Computed values

In experiments on unstrained Pd (Fm-3m), the volume is 14.71 Å³/atom (diffraction). Pd (space group Fm-3m) (+1.6% biaxial strain in the (110) plane) was studied in DFT (PBEsol), where its average volume per atom equals 14.8 Å³ per atom.